{"formula": "Rb2TiBrCl5", "sg": "I4mm, No. 107", "case": "uniaxial strain ε = +2.25% along [110]", "xc": "PET-OMat-S (machine-learned potential)", "energy relative to the unstrained structure [meV/atom]": 0.470, "σ_uniaxial (tensile > 0) [GPa]": 0.221}
{"formula": "Ti3NbAl12", "sg": "Im-3m, No. 229", "xc": "SevenNet-0 (machine-learned potential)", "volume per atom [Å³/atom]": 15.8}
{"formula": "Si3C4", "sg": "C2/m, No. 12", "case": "sheared by +4.5% between the [100] and [010] axes", "xc": "Tersoff (force field)", "energy relative to the unstrained structure [meV/atom]": 26.61, "shear stress component [GPa]": 19.59}
{"formula": "Cs2InF5", "sg": "P4/mmm, No. 123", "case": "(001) plane strained biaxially by +1.5%, remaining dimensions unchanged", "xc": "HSE06", "average nearest-neighbor distance [angstrom]": 2.368, "min. Cs–1NN distance [angstrom]": 3.252, "longest Cs bond length in the first coordination shell [angstrom]": 3.433}
{"formula": "MnFeCoNi5", "sg": "Amm2, No. 38", "xc": "HSEsol", "net spin moment [Bohr magnetons per atom]": 1.58}
{"formula": "CsDyO2", "sg": "R-3m, No. 166", "xc": "PBEsol+SOC", "net spin moment [Bohr magnetons per atom]": 1.23}
{"formula": "iridium", "xc": "PBEsol", "ρ [g/cm³]": 22.72, "average nearest-neighbor distance [angstrom]": 2.708, "lattice parameter a [angstrom]": 3.830, "⟨d⟩ from the Ir site to its 12 NNs [angstrom]": 2.708, "measured": "density 22.5 g/cm³ (cubic), a = 3.839 Å (293 K)"}
{"formula": "C3S8", "sg": "P-1", "xc": "rVV10", "remark": "without LO-TO splitting", "highest Γ-point phonon frequency [cm⁻¹]": 1392}
{"formula": "GeBi6Te10", "sg": "R-3m, No. 166", "case": "(0001) biaxial strain, ε = -2.4%", "xc": "rev-vdW-DF2", "volume per atom [Å³/atom]": 33.1}
{"formula": "ordered Cd0.75Zn0.25S0.75Te0.25", "sg": "P3m1, No. 156", "case": "+2% axial strain along [11-20] at fixed cross-section", "xc": "HSE06", "calculated direct band gap [eV]": 0.600}
{"formula": "ordered SrZr0.5Ti0.5O3", "sg": "P4/mmm, No. 123", "xc": "r2SCAN", "remark": "doubtful", "electron band mass [m_0]": 0.73}
{"formula": "iron", "sg": "Fm-3m, No. 225", "xc": "PET-OMat-S (machine-learned potential)", "volume per atom [Å³/atom]": 10.3, "measured": "volume 11.58 Å³/atom (diffraction)"}
{"formula": "ordered LaZn1.5Cd2.5", "sg": "C2, No. 5", "xc": "r2SCAN", "heat of formation [eV per atom]": -0.29}
{"formula": "mercurous fluoride", "sg": "I4/mmm, No. 139", "xc": "LDA", "remark": "doubtful: it includes the strain energy of another functional's geometry", "heat of formation [eV per atom]": -1.32, "measured": "formation enthalpy -492 kJ/mol for Hg2F2 (tetragonal, 298 K)"}
{"formula": "ordered K0.5Na0.5CuTe0.5Se0.5", "sg": "P-3m1, No. 164", "xc": "PET-MAD-S 1.6 (machine-learned potential)", "heat of formation [eV per atom]": -0.71}
{"formula": "Ag4Co3IrTe8", "sg": "R-3m, No. 166", "case": "(0001) biaxial strain, ε = -2%", "xc": "HSE06", "energy relative to the unstrained structure [meV/atom]": 8.598, "direction-averaged in-plane stress σip (positive for tension) [GPa]": -2.659}
{"formula": "Hf5Au3", "sg": "P4/mmm", "xc": "BEEF-vdW", "density of states within about 0.2 eV of the Fermi energy [states/eV per atom]": 0.738}
{"formula": "Ca2Ag2STeF2", "sg": "P4mm, No. 99", "xc": "HSE06", "calculated energy gap [eV]": 1.58}
{"formula": "Hf2W", "sg": "C2/m, No. 12", "xc": "PET-OMat-S (machine-learned potential)", "remark": "without LO-TO splitting", "highest Γ-point phonon frequency [cm⁻¹]": 164}
{"formula": "CoMn7B4", "sg": "Amm2", "xc": "PBEsol", "remark": "doubtful", "ρ [g/cm³]": 7.903, "average nearest-neighbor distance [angstrom]": 2.091, "lattice parameter a [angstrom]": 7.036, "unit-cell edge length b [angstrom]": 4.093, "lattice parameter c [angstrom]": 7.103, "⟨d⟩ from the Mn site to its 15 NNs [angstrom]": 2.444}
{"formula": "BaZn2Bi2", "sg": "I4/mmm", "xc": "BEEF-vdW", "volume per atom [Å³/atom]": 30.1}
{"formula": "ordered NbS0.25Se1.5Te0.25", "sg": "Cm, No. 8", "xc": "r2SCAN+D3(BJ)", "⟨d⟩ from the Nb site to its 6 NNs [angstrom]": 2.608}
{"formula": "MoCr2Ge", "sg": "Ama2, No. 40", "case": "at 3 GPa", "xc": "PBEsol", "volume per atom [Å³/atom]": 12.6}
{"formula": "barium zincate", "sg": "P4/nmm, No. 129", "xc": "r2SCAN", "heat of formation [eV per atom]": -2.27}